Computed values

* Mg3Ca [Fm-3m]: vdW-DF-cx V/N 26 Å3/atom
* GaAl2BSb4 [R3m]: PBEsol+D3(BJ) V/N 25 Å3/atom
* AgCuSb [P4/nmm]: HSE06 V/N 19 Å3/atom
* CS2 [Pa-3]: vdW-DF2 V/N 28 Å3/atom
* CdHg3STe3 [Amm2], (001) biaxial strain, ε = +0.8%: Stillinger-Weber (force field) V/N 32 Å3/atom
* W2CrSe4Te2 [P3m1], ε_[0001] = -2.4%, uniaxial: rVV10 (remark: not the ground state; doubtful) V/N 23 Å3/atom
* Ca2Cu2AsSb [P-6m2], (10-10) biaxial strain, ε = +2.4%: r2SCAN V/N 22 Å3/atom
* monoclinic aluminum niobate: r2SCAN V/N 12 Å3/atom
* TiAl2Si [I-4m2]: PBEsol+SOC V/N 15 Å3/atom
* zinc-blende magnesium selenide: r2SCAN V/N 26 Å3/atom
* AlB2N3 [Imm2], under 5 GPa: SG4 V/N 7 Å3/atom
* Mg2ZnAs2 [P3m1], -2.25% biaxial strain in the (0001) plane: PBEsol V/N 19 Å3/atom
* Ni2ZrGe2 [I4/mmm]: r2SCAN V/N 15 Å3/atom
* FeCo2Sn4 [I4/mmm]: PBEsol V/N 17 Å3/atom
* ZrPtPdAu [Pmmm]: r2SCAN V/N 17 Å3/atom
* Y2Co2Ga [Immm]: PBEsol V/N 18 Å3/atom
* Pd4Au4Ge [I4/mmm]: HSE06 V/N 16 Å3/atom
* wurtz-stannite MgCu2SiSe4: r2SCAN V/N 22 Å3/atom; vs measured: volume 21.98 Å³/atom (293 K, diffraction)
* CaPtSiGe2 [I4mm]: r2SCAN V/N 19 Å3/atom
* HgAlSI [P3m1]: HSE06 V/N 33 Å3/atom
* Cs2SbOF5 [I4mm]: PBEsol (remark: doubtful: two programs disagree under PBEsol) V/N 22 Å3/atom
* PtAu3 [P4/mmm]: PBEsol V/N 16 Å3/atom
* Pt5Rh [P4/mmm]: PET-OMat-S (machine-learned potential) V/N 15 Å3/atom
* Mg2ZnO3 [Immm]: r2SCAN V/N 11 Å3/atom
* Ba2IrAgC [P4/mmm]: MACE-MPA-0 (machine-learned potential) V/N 28 Å3/atom
* Zn5S2SeTe2 [Cm], (001) biaxial strain, ε = +2%: PBEsol V/N 24 Å3/atom
* TiAs2O6ClF [P3]: rVV10 (remark: doubtful: it relaxed to a cell whose proportions differ from the given one's by over 8%) V/N 16 Å3/atom
* Ti2Ge [I4/mmm]: PET-OMAD-S (machine-learned potential) V/N 16 Å3/atom
* Au2N2C2SO [Pm], (001) biaxial strain, ε = +1%: HSE06+D3 V/N 19 Å3/atom
* Ca5Se4Te [I4/m]: PET-OMAD-S+D3(BJ) (machine-learned potential) V/N 25 Å3/atom
* Au4AgIn [C2/m], ε_[001] = -0.8%, uniaxial: HSE06 V/N 18 Å3/atom
* LaPtNiSi [R3m]: HSE06 V/N 19 Å3/atom